Simulation summary

Pt4Ru4Sb (Cmmm); r2SCAN, Reuss's bound at 300 K; Reuss bulk modulus at 300 K by r2SCAN 221.7 GPa
hexagonal La2O3 (P-3m1); r2SCAN, Reuss's bound at 300 K; Reuss bulk modulus at 300 K by r2SCAN 111 GPa [measured: bulk modulus 113 GPa (powder, high-pressure equation of state)]
NaBaTa2O6 (P4/mmm); r2SCAN, Reuss's bound at 300 K; Reuss bulk modulus at 300 K by r2SCAN 195.3 GPa
BiRhTb (P63mc); r2SCAN, Reuss's bound at 300 K; Reuss bulk modulus at 300 K by r2SCAN 85.2 GPa
LiAuF6 (R-3); r2SCAN, Reuss's bound at 300 K; Reuss bulk modulus at 300 K by r2SCAN 16 GPa
ScBC (P63/mmc); r2SCAN, Reuss's bound at 300 K; Reuss bulk modulus at 300 K by r2SCAN 217 GPa
CaNaC2N (Cm); r2SCAN, Reuss's bound at 300 K; Reuss bulk modulus at 300 K by r2SCAN 64 GPa